{"compound": "Cu2CdIn2Se5", "space_group": "Cm", "method": "r2SCAN+rVV10", "mean atomic volume [Å3/atom]": 25}
{"compound": "BaPtCl₅", "space_group": "C2/c", "method": "r2SCAN+rVV10", "mean atomic volume [Å3/atom]": 25}
{"compound": "GeTe₀.₁₂₅Se₀.₈₇₅", "space_group": "Pnma", "system": "random substitutional alloy", "method": "r2SCAN+rVV10", "mean atomic volume [Å3/atom]": 24}
{"compound": "NiAs-type PtSb", "method": "r²SCAN", "mean atomic volume [Å3/atom]": 21, "measured": "volume 20.20 Å³/atom (diffraction)"}
{"compound": "Ta2NbC3", "space_group": "Immm", "method": "r²SCAN", "mean atomic volume [Å3/atom]": 11}
{"compound": "Ti4CO5", "space_group": "C2/m", "method": "r2SCAN+U", "mean atomic volume [Å3/atom]": 11}
{"compound": "GdCo₃", "space_group": "R3̄m", "method": "r²SCAN", "mean atomic volume [Å3/atom]": 15}
{"compound": "Mg₁.₅Ni₀.₅V₂O₇", "space_group": "P2₁/c", "system": "random substitutional alloy", "method": "r2SCAN+U", "mean atomic volume [Å3/atom]": 12}
{"compound": "Y5Ge2Sn2", "space_group": "Cmce", "system": "random alloy", "method": "r²SCAN", "remark": "The cell didn't keep the structure that is given, since it was strained by 5%, so its values are those of a distorted form", "mean atomic volume [Å3/atom]": 26}
{"compound": "Zr₂InN₀.₂₅C₀.₇₅", "space_group": "P6₃/mmc", "system": "random substitutional alloy", "method": "r²SCAN", "mean atomic volume [Å3/atom]": 18}
{"compound": "TiVGeC", "space_group": "P6₃/mmc", "system": "random substitutional alloy", "method": "r²SCAN", "mean atomic volume [Å3/atom]": 12}
{"compound": "enargite-type Cu₃PS₄", "method": "r²SCAN", "mean atomic volume [Å3/atom]": 17, "measured": "volume 17.52 Å³/atom (diffraction)"}
{"compound": "Ir0.492Ag0.508", "space_group": "Fm-3m", "system": "random alloy", "method": "r²SCAN", "mean atomic volume [Å3/atom]": 16}
{"compound": "EuCu", "space_group": "Pnma", "method": "r²SCAN", "mean atomic volume [Å3/atom]": 25}
{"compound": "Ge₀.₈₇₅V₀.₁₂₅O₂", "space_group": "P4₂/mnm", "system": "random substitutional alloy", "method": "r2SCAN+U", "mean atomic volume [Å3/atom]": 9}
{"compound": "SrLaO2(O2)", "space_group": "Cm", "method": "r²SCAN", "mean atomic volume [Å3/atom]": 17}
{"compound": "Y₅Mo₂O₁₂", "space_group": "C2", "method": "r2SCAN+U", "mean atomic volume [Å3/atom]": 13, "measured": "Y5Mo2O12 (C2/m): volume 13.10 Å³/atom (diffraction)"}
{"compound": "Ta₂Mo₂C₃", "space_group": "C2/m", "method": "r²SCAN", "mean atomic volume [Å3/atom]": 12}
{"compound": "Y₀.₇₅Fe₀.₂₅Pd₃", "space_group": "Pm3̄m", "system": "random substitutional alloy", "method": "r²SCAN", "mean atomic volume [Å3/atom]": 16}
{"compound": "Zr₅Si₁.₅Ir₁.₅", "space_group": "P6₃/mcm", "system": "random substitutional alloy", "method": "r²SCAN", "mean atomic volume [Å3/atom]": 19}
{"compound": "BaAg₂GeS₄", "space_group": "I4̄2m", "method": "r²SCAN", "mean atomic volume [Å3/atom]": 24, "measured": "volume 23.36 Å³/atom (diffraction)"}
{"compound": "Hf3TaC4", "space_group": "R-3m", "method": "r²SCAN", "mean atomic volume [Å3/atom]": 12}
{"compound": "Ti(CO₃)₂", "space_group": "P2₁/c", "method": "r²SCAN", "mean atomic volume [Å3/atom]": 12}
{"compound": "RuP₃O₉", "space_group": "P1̄", "method": "r²SCAN", "mean atomic volume [Å3/atom]": 14}